| Crystal | Symmetry | System | Functional | Remark | Result | expt. |
|---|---|---|---|---|---|---|
| TiNbO4 | Pca21 | -1.2% biaxial strain in the (100) plane | PBE | - | lattice constant a 9.556 Å; lattice constant b 5.264 Å; lattice constant c 5.558 Å; density 4.865 g/cm³; mean distance to the nearest neighbour 1.938 Å; shortest distance from Ti to its first shell of neighbours 1.915 Å | - |
| Na2ZnSiO4 | C2221, No. 20 | - | PBEsol | - | density 3.303 g/cm³; mean distance to the nearest neighbour 1.841 Å; lattice constant a 7.563 Å; lattice constant b 7.623 Å; lattice constant c 7.096 Å; mean distance from the Si site to its 4 nearest neighbours 1.648 Å | Na2ZnSiO4 (Pc): density = 3.4 g/cm³ (single crystal) |
| Co-Ga-Al compound Co2GaAl2 | P3m1, No. 156 | - | MACE-MPA-0 (machine-learned potential) | without LO-TO splitting | highest zone-center phonon frequency 331 cm-1 | - |
| ferroelectric NaNO2 | - | -1.6% uniaxial strain along [001] | HSE06@PBE | - | calculated smallest direct gap 4.613 eV | unstrained NaNO2 (Imm2): optical gap = 3.22 eV (77 K, optical absorption onset) |
| wurtzite ZnS | P63mc, No. 186 | started as wurtzite | PBEsol | - | formation energy -0.8 eV/atom | ZnS (sphalerite, F-43m): formation enthalpy = -206 kJ/mol (298 K) |
| TiWS3Se | P3m1, No. 156 | +0.75% biaxial strain in the (0001) plane | PBE+D3(BJ) | - | lattice constant a 3.280 Å; lattice constant c 11.98 Å; density 6.054 g/cm³; mean distance to the nearest neighbour 2.441 Å; shortest distance from Ti to its first shell of neighbours 2.418 Å; longest distance from Ti to its first shell of neighbours 2.424 Å | - |
| hexagonal La2O3 | P-3m1, No. 164 | +3% biaxial strain in the (0001) plane | PBEsol | - | strain normal to the (0001) plane -3.964 % | - |
| Cs2Zn2Sb2SeS5 | Cm, No. 8 | - | LDA | - | hole mass (harmonic mean over directions) 0.827 m_e | - |
| hafnium tin oxide HfSn3O8 | C222, No. 21 | on the lattice of HfTi3O8 | HSE06 | - | calculated smallest direct gap 5.539 eV | - |
| Cd2MnSiO6 | Fm-3m, No. 225 | - | MACE-MPA-0 (machine-learned potential) | not the ground state | volume 10 Å³/atom | - |
| V3Ge | Pm-3m | - | LDA | doubtful | mean Fermi velocity 2.183 10⁵ m/s | - |
| potassium europium silver arsenide KEuAg2As2 | P-3m1, No. 164 | - | PET-OMat-S (machine-learned potential) | - | bulk modulus 35 GPa | - |